Computed values

compound; space group; theory; E_form [eV/atom]; experiment
NdFe2Al; Pmma, No. 51; DFT-r2SCAN; -0.18; -
ScZrNi2SnSb; R3m, No. 160; DFT-r2SCAN; -0.86; -
VMoB2; Amm2; DFT-r2SCAN; -0.74; -
SrZrO3; Pnma; r²SCANh; -3.61; formation enthalpy -1768 kJ/mol, or -3.664 eV/atom (orthorhombic perovskite, powder, 298.15 K, emf third-law analysis combined with binary oxide data)